Q: What does HSE06 give for a neutral missing F atom in CsNaPbF6 (space group No. 149) (27-site supercell)?
A: The mean outward shift of the defect site's first shell of neighbours is 0.219 Å and the largest shift of a host atom is 0.355 Å.

Task: estimate the optB86b-vdW result for a neutral missing N atom (site 4 of 5) in Ga8N7P (space group No. 8) (32-site supercell).
Answer: calculated widest gap near the Fermi level 0.641 eV and calculated gap between filled and empty levels 0.000 eV

Q: What does MACE-MPA-0 (machine-learned potential) give for an As-on-Te substitution (site 2 of 4) in Pb3Sn2SeTe4 (space group No. 8) (1 in every 12 substituted)?
A: The substitution energy is 1.1 eV.

Task: estimate the r2SCAN result for an Y-on-Sr substitution (next to 2 Mg and 5 Zn) in Sr4MgZn3 (space group No. 25) (1 in every 16 substituted).
Answer: density of states within about 0.4 eV of the Fermi level 0.824 states/eV per atom

Task: estimate the r2SCAN result for the MnPtCu2 (100) surface (space group No. 139) (3.7 Å thick) (remark: doubtful).
Answer: density of states within about 0.2 eV of the Fermi level 0.349 states/eV per atom and spin polarisation near the Fermi level 4.50 %

Q: What does r2SCAN give for AgIn3As2Se2 (space group P-4m2)?
A: The lattice constant a is 4.289 Å and the lattice constant c is 12.32 Å.

Q: What does r2SCAN give for a neutral P-on-Cu antisite in Ca2Mg2CuP3 (space group No. 194) (48 atoms per supercell, pure elements as reference)?
A: The formation energy is 1.4 eV.

Task: estimate the PBEsol result for K2NH5 (space group Cm).
Answer: elastic Debye temperature 268.9 K

Q: What does vdW-DF-cx give for Cs4Au2Cu2TeSe2S (space group No. 1) (remark: doubtful)?
A: The hole mass (harmonic mean over directions) is 0.482 m_e.

Task: estimate the LDA result for a neutral missing Mo atom (site 2 of 2) in VMo2TaS8 (space group No. 25) (24-site supercell) (remark: doubtful: the cell, or its vacuum, may be too small for this result).
Answer: density of states within about 0.4 eV of the Fermi level 0.414 states/eV per atom

Task: estimate the PBEsol result for the CaCo2SiP (100) surface (space group No. 107) (5.7 Å thick).
Answer: surface energy 1.8 J/m2

Task: estimate the HSE06 result for the (111) surface of C (space group Fd-3m) (8.2 Å film, hydrogen-capped).
Answer: ionization potential 4.2 eV

Q: What does PBEsol+DMFT give for Fe9CoPt2 (space group P4/mmm)?
A: The largest lasting moment of a d shell in the paramagnet is 2.342 μB and the largest instantaneous moment of a d shell is 2.641 μB.

Q: What does MACE-MPA-0 (machine-learned potential) give for Ti2ZnO (space group Cmcm)?
A: The bulk modulus is 149 GPa.

Task: estimate the v2-sregTM result for a neutral missing In atom (next to 3 Ag, 5 Au and 4 In) in Au5Ag4In3 (space group No. 8) (36-site supercell).
Answer: density of states within about 0.4 eV of the Fermi level 0.280 states/eV per atom

Task: estimate the HSE12s result for Ti3NbGe8 (space group No. 21).
Answer: density of states within about 0.4 eV of the Fermi level 0.257 states/eV per atom

Task: estimate the HSEsol result for La3Rh2CuIn3 (space group P-62m).
Answer: calculated band gap 0.0 eV

Q: What does r2SCAN+SOC give for the LaCu2SnSb (110) surface (space group No. 129) (4.4 Å thick) (remark: doubtful: it includes the strain energy of another functional's geometry)?
A: The surface energy is 0.8 J/m2.

Task: estimate the r2SCAN result for the Ir2InGa (110) surface (space group No. 123) (12.6 Å thick).
Answer: surface energy 1.6 J/m2

Q: What does MS1 give for Ti substituting for W in WMn4Ru (space group F-43m) (1 in 4) (remark: doubtful: it includes the strain energy of another functional's geometry)?
A: The substitution energy is -0.5 eV.

Q: What does HISS give for the half-Heusler NaCdAs (110) surface (9.2 Å thick) (remark: doubtful: it includes the strain energy of another functional's geometry)?
A: The surface energy is 0.4 J/m2.

Task: estimate the HSEsol result for a neutral missing Ti atom (14-fold site) in Ti5GaSi2 (space group No. 140) (32-site supercell).
Answer: density of states within about 0.4 eV of the Fermi level 0.700 states/eV per atom

Q: What does vdW-DF-cx give for Ti3Ta2NbRu6 (space group No. 99)?
A: The density of states within about 0.4 eV of the Fermi level is 1.079 states/eV per atom.

Q: What does r2SCAN+rVV10 give for a Sn-on-P substitution in Zn2MnPN4 (space group No. 42) (1 in every 4 substituted) (remark: doubtful)?
A: The net spin moment of the cell is 0.204 μB and the largest spin moment on one atom is 3.659 μB.

Task: estimate the Hartree-Fock result for a P-on-O substitution (4-fold site) in lutetium orthotantalate (LuTaO4) (space group No. 13) (1 in every 16 substituted).
Answer: net spin moment of the cell 1 μB and largest spin moment on one atom 0.576 μB

Q: What does PBEsol+SOC give for Mn2Pd3Au6 (space group No. 12)?
A: The density of states within about 0.4 eV of the Fermi level is 0.406 states/eV per atom, the largest spin moment on one atom is 3.910 μB and the largest orbital moment on one atom, in size is 0.013 μB.

Task: estimate the r2SCAN+D3(BJ)-ATM result for Zr4AsSe5 (space group No. 12) (remark: doubtful: it includes the strain energy of another functional's geometry).
Answer: formation energy -1.5 eV/atom

Task: estimate the r2SCAN result for Cd3Zn2SeTe4 (space group R3m).
Answer: hole mass (harmonic mean over directions) 0.241 m_e

Task: estimate the HSE06 result for NaCoF3 (space group No. 63).
Answer: largest spin moment on one atom 2.732 μB
When NaCoF3 (Pnma) is measured, the ordered moment is 2.89 μB (for Co, at 4 K, by neutron diffraction, on a powder).

Task: estimate the r2SCAN result for a Te-on-Sn substitution in stannite copper cadmium tin sulphide (space group No. 121) (1 in every 4 substituted).
Answer: lattice constant a 5.582 Å, lattice constant c 11.01 Å, mean distance from the doped site to its 4 nearest neighbours 2.606 Å and change in volume per atom 1.183 %

Q: What does r2SCAN give for a neutral Te-on-Hg antisite (next to 4 S) in Cd3Hg2S4Te (space group Imm2) (30-atom cell, from the pure elements)?
A: The formation energy is 2.2 eV.

Task: estimate the PBEsol result for a neutral missing Ga atom (8-fold site) in YRh4NiGa2 (space group No. 123) (32 atoms per supercell, pure elements as reference).
Answer: formation energy 3.7 eV